Computed values

Ti4MgO8 (space group I-4m2, tetragonal), neutral Mg-on-Ti antisite defect, supercell of 26 atoms by GFN1-xTB (tight binding) -> mean density of states in a window of roughly ±0.4 eV centred on EF 0.698 states/eV per atom
In3Ga3Se8 (space group R-3m) by MS-B86bl -> mean density of states in a window of roughly ±0.4 eV centred on EF 0.267 states/eV per atom
RuSn2 (space group I4/mcm), Rh substituting for Ru, 1 in 8 by r2SCAN -> mean density of states in a window of roughly ±0.4 eV centred on EF 0.566 states/eV per atom
Sc4CSe3 (space group Cmmm, orthorhombic) by SG4 -> mean density of states in a window of roughly ±0.4 eV centred on EF 0.350 states/eV per atom
NbZr5C6 (space group C2/m, monoclinic) by N12 -> mean density of states in a window of roughly ±0.4 eV centred on EF 0.221 states/eV per atom
ZrRhAl5 (space group P4/mmm), neutral Rh vacancy, 28-atom cell by PBEsol -> mean density of states in a window of roughly ±0.4 eV centred on EF 0.348 states/eV per atom
SnIn4Ag3Sr2 (space group P-4m2, tetragonal), neutral Ag-site vacancy (5-fold site), supercell of 30 atoms by PBEsol -> mean density of states in a window of roughly ±0.4 eV centred on EF 0.438 states/eV per atom
Pt5Zn3 (space group Cmmm), Hg substituting for Zn (next to 8 Pt and 4 Zn), 8.33% Hg by HSE06 -> mean density of states in a window of roughly ±0.4 eV centred on EF 0.399 states/eV per atom
purple gold (Al2Au), Ge at the Au position, 1 out of 8 by MVS -> mean density of states in a window of roughly ±0.4 eV centred on EF 0.216 states/eV per atom
NiPt5As (space group Pmmm, orthorhombic), Si at the As position, 1 out of 4 by PBEsol -> mean density of states in a window of roughly ±0.4 eV centred on EF 1.100 states/eV per atom, net spin magnetic moment per cell 0.000 μB, highest spin moment of any atom 0.681 μB
Ti2WSiC4 (space group Pm, monoclinic), P at the C position (next to 1 Si, 2 Ti and 1 W), 1 out of 16 by PBEsol -> mean density of states in a window of roughly ±0.4 eV centred on EF 0.364 states/eV per atom
In3Hf10Sb3 (space group P-62m, hexagonal), Zn at the In position, 1 out of 6 by r2SCAN -> mean density of states in a window of roughly ±0.4 eV centred on EF 0.559 states/eV per atom
Sn3Ag12Au (space group Amm2, orthorhombic), neutral Ag-site vacancy (site 2 of 7), supercell of 32 atoms by r2SCAN -> mean density of states in a window of roughly ±0.4 eV centred on EF 0.292 states/eV per atom
IrCoMo6 (space group Pm-3, cubic) by PBEsol -> mean density of states in a window of roughly ±0.4 eV centred on EF 1.099 states/eV per atom, spin polarization near the Fermi level -7.35 %, highest spin moment of any atom 1.233 μB, excess enthalpy over a mechanical mixture of Pm-3n Mo3Ir and Pm-3n Mo3Co 5.694 meV per atom
Heusler AlCo2Ti by r²SCAN+rVV10 -> mean density of states in a window of roughly ±0.4 eV centred on EF 0.347 states/eV per atom, spin polarization near the Fermi level 85.85 %, highest spin moment of any atom 0.808 μB; vs experiment: ordered moment 0.35 μB (for Co)
Zn2AgMg5 (space group Fmmm, orthorhombic) by BEEF-vdW -> mean density of states in a window of roughly ±0.4 eV centred on EF 0.342 states/eV per atom